* GeS (space group R3m), -1.5% biaxial strain in the (0001) plane: LDA unit cell dimension a 3.681 Å, c 9.518 Å, ρ 4.671 g cm⁻³, mean nearest-neighbor separation 2.522 Å, shortest S–neighbor distance in the first coordination shell 2.522 Å, largest S–ligand distance in the first coordination shell 2.794 Å [experiment: unstrained GeS (amorphous): density = 3.31 g/cm³ (freshly precipitated powder)]
* Al7 As8 Ga1 (space group C2/m, monoclinic), [100] axis strained uniaxially by -1.5%: GGA-PBEsol unit cell dimension a 11.72 Å, lattice constant b 7.549 Å, c 6.531 Å, ρ 4.932 g cm⁻³, mean nearest-neighbor separation 2.616 Å, shortest Al–neighbor distance in the first coordination shell 2.607 Å
* γ-Si3N4: r²SCAN unit cell dimension a 7.730 Å, ρ 4.034 g cm⁻³, mean nearest-neighbor separation 1.803 Å [experiment: a = 7.738 Å (cubic spinel (gamma), powder, quoted from earlier experiment), density = 4.03 g/cm³ (γ, spinel)]
* Ge2Sb2Te5 (space group Cm), +3% uniaxial strain along [001]: r²SCAN unit cell dimension a 13.81 Å, lattice constant b 6.084 Å, c 9.863 Å, ρ 5.844 g cm⁻³, mean nearest-neighbor separation 2.818 Å, shortest Te–neighbor distance in the first coordination shell 2.702 Å [experiment: unstrained Ge2Sb2Te5 (trigonal, P-3m1): density = 6.441 g/cm³ (X-ray density)]
* TaBiV2O10 (space group Pm): GGA-PBE unit cell dimension a 3.999 Å, lattice constant b 3.835 Å, c 12.82 Å, ρ 5.505 g cm⁻³, mean nearest-neighbor separation 1.836 Å, β angle of the conventional unit cell 90.20 °
* S3 Se1 W2, freestanding sheet: GGA-PBEsol unit cell dimension a 3.176 Å, lattice constant b 5.496 Å, mean nearest-neighbor separation 2.418 Å, thickness between the outermost atoms 3.290 Å, shortest W–neighbor distance in the first coordination shell 2.393 Å, largest W–ligand distance in the first coordination shell 2.524 Å
* Ga1 Ni2 Sb1 (space group Pmn21, orthorhombic), biaxial ε_∥ = +2.4%, (001) plane: GGA-PBEsol unit cell dimension a 3.756 Å, lattice constant b 5.635 Å, c 5.599 Å, ρ 8.655 g cm⁻³, mean nearest-neighbor separation 2.445 Å, shortest Sb–neighbor distance in the first coordination shell 2.504 Å
* O6 Sr2 Ti1 Zr1 (space group P4/mmm, tetragonal): GGA-PBE unit cell dimension a 4.075 Å, c 8.081 Å, ρ 5.077 g cm⁻³, mean nearest-neighbor separation 2.154 Å
* Al2 Mo3 Nb3 (space group R32, rhombohedral), biaxial ε_∥ = -2%, (0001) plane: GGA-PBEsol unit cell dimension a 6.980 Å, c 8.857 Å, ρ 8.273 g cm⁻³, mean nearest-neighbor separation 2.563 Å, shortest Mo–neighbor distance in the first coordination shell 2.498 Å, largest Mo–ligand distance in the first coordination shell 3.127 Å
* Cd1 Hg1 S8 Zn6 (space group P3m1, trigonal): GGA-PBEsol unit cell dimension a 3.857 Å, c 25.59 Å, ρ 4.846 g cm⁻³, mean nearest-neighbor separation 2.351 Å, shortest Cd–neighbor distance in the first coordination shell 2.471 Å, largest Cd–ligand distance in the first coordination shell 2.493 Å
* Hg1 Pb1 Te2 (space group R-3m, rhombohedral), under 3 GPa: r²SCAN unit cell dimension a 4.399 Å, c 21.25 Å, ρ 9.272 g cm⁻³, mean nearest-neighbor separation 3.067 Å, shortest Te–neighbor distance in the first coordination shell 3.037 Å, largest Te–ligand distance in the first coordination shell 3.159 Å
* InGa2Al3N6 (space group P3m1): GGA-PBE unit cell dimension a 3.225 Å, c 15.80 Å, ρ 4.891 g cm⁻³, mean nearest-neighbor separation 1.939 Å
* Ge1 Ru1 Se4 (space group Cmmm, orthorhombic), under 0.5 GPa: GGA-PBE unit cell dimension a 8.266 Å, lattice constant b 8.272 Å, c 3.936 Å, ρ 6.041 g cm⁻³, mean nearest-neighbor separation 2.500 Å, shortest Ru–neighbor distance in the first coordination shell 2.480 Å
* Al2 Co2 Cu3 (space group R3m, rhombohedral), biaxial ε_∥ = +0.5%, (0001) plane: GGA-PBEsol unit cell dimension a 2.623 Å, c 42.55 Å, ρ 7.124 g cm⁻³, mean nearest-neighbor separation 2.504 Å, shortest Co–neighbor distance in the first coordination shell 2.426 Å, largest Co–ligand distance in the first coordination shell 2.623 Å
* RbScTi2O6 (space group I-42m): r²SCAN unit cell dimension a 5.380 Å, c 7.853 Å, ρ 4.707 g cm⁻³, mean nearest-neighbor separation 2.066 Å, shortest O–neighbor distance in the first coordination shell 1.963 Å, largest O–ligand distance in the first coordination shell 2.158 Å
* Al1 In1 N2 (space group P3m1, trigonal): GGA-PBEsol unit cell dimension a 3.307 Å, c 5.449 Å, ρ 5.463 g cm⁻³, mean nearest-neighbor separation 1.953 Å
* Sr4V2O7 (space group Cmce): PBE+U unit cell dimension a 13.09 Å, lattice constant b 5.576 Å, c 10.69 Å
* CaZn5 (space group P6/mmm): GGA-PBEsol unit cell dimension a 5.300 Å, c 4.149 Å, ρ 6.038 g cm⁻³, mean nearest-neighbor separation 2.658 Å [experiment: a = 5.4, c = 4.22 Å (Zn5Ca type)]
* Ca2 Cu1 Ni2 O5 (space group Cmmm, orthorhombic): PBE+U unit cell dimension a 3.880 Å, lattice constant b 19.71 Å, c 3.220 Å
* Cd2 Hg1 S2 Se1 (space group P3m1, trigonal), biaxial ε_∥ = -0.8%, (0001) plane: GGA-PBE unit cell dimension a 4.229 Å, c 10.54 Å, ρ 5.784 g cm⁻³, mean nearest-neighbor separation 2.589 Å, shortest S–neighbor distance in the first coordination shell 2.568 Å, largest S–ligand distance in the first coordination shell 2.582 Å
* Ga3PAsSb (space group P3m1), -0.75% biaxial strain in the (0001) plane: GGA-PBEsol unit cell dimension a 4.027 Å, c 10.00 Å, ρ 5.165 g cm⁻³, mean nearest-neighbor separation 2.429 Å, shortest Ga–neighbor distance in the first coordination shell 2.362 Å, largest Ga–ligand distance in the first coordination shell 2.641 Å
* SnSb (space group P6/mmm): r²SCAN unit cell dimension a 3.248 Å, c 6.161 Å, ρ 7.093 g cm⁻³, mean nearest-neighbor separation 3.080 Å [experiment: SnSb (phase not stated): density = 6.94 g/cm³]
* Pd5Cu2 (space group C2/m): GGA-PBE unit cell dimension a 11.76 Å, lattice constant b 2.761 Å, c 6.703 Å, ρ 10.81 g cm⁻³, mean nearest-neighbor separation 2.673 Å, β angle of the conventional unit cell 111.5 °
* Mg1 O4 Sn1 Zn1 (space group Imma, orthorhombic), under 6 GPa: GGA-PBEsol unit cell dimension a 5.969 Å, lattice constant b 6.180 Å, c 8.579 Å, ρ 5.717 g cm⁻³, mean nearest-neighbor separation 1.994 Å, shortest Zn–neighbor distance in the first coordination shell 2.083 Å